LiClO₃ (Pmn2₁) by HSE -> calculated energy gap 5.2 eV
NiCuZn2 (Fm-3m) by r²SCAN -> V/N 12 A^3/atom
Lu₂BeC₂ (I4/mmm) by r²SCAN -> crystallographic density Dx 9.00 g/cm3, energy above the convex hull of competing phases -22 meV per atom, E_coh 6.00 eV/atom, DOS at the Fermi level 0.18 per eV per atom
Ac2MgSiO6 (Fm-3m) by r²SCAN -> crystallographic density Dx 8.57 g/cm3, energy above the convex hull of competing phases 37 meV per atom, E_coh 6.48 eV/atom
K₃BiO₄ (P2/c) by GGA-PBE -> crystallographic density Dx 4.47 g/cm3, E_coh 3.49 eV/atom
KMg₄Ge₂Sb (P4/mmm) by r²SCAN -> shear modulus 34 GPa, Young's modulus E 81 GPa
orthorhombic ZnGeN₂ by a fit to the RPA's screening (on r2SCAN's bands) -> screening wavenumber 1.42 Å⁻¹
orthorhombic SrRuO₃ by r²SCAN -> site magnetic moment (max.) 1.13 Bohr magnetons, Js 0.38 T, abs(P(EF)) 100 %, E(lowest non-FM order) − E(FM) 81 meV per magnetic atom [measured: ordered moment = 1.4 μB (for Ru, neutron powder diffraction), saturation magnetisation = 0.25 T (orthorhombic, 0 K)]